Compound & Symmetry & System & Theory & Result & experiment \\
\hline
NbSiAs & P4/nmm & -3% biaxial strain parallel to (110) & r2SCAN meta-GGA & electron-phonon resistivity at 300 K 32 μΩ cm & unstrained NbSiAs (P4/nmm): resistivity 410 μΩ cm (300 K) \\
Ca2CdZnTe4 & I-4 & - & PET-OMAD-S (machine-learned potential) & bulk modulus B$_{0}$ 33 GPa & - \\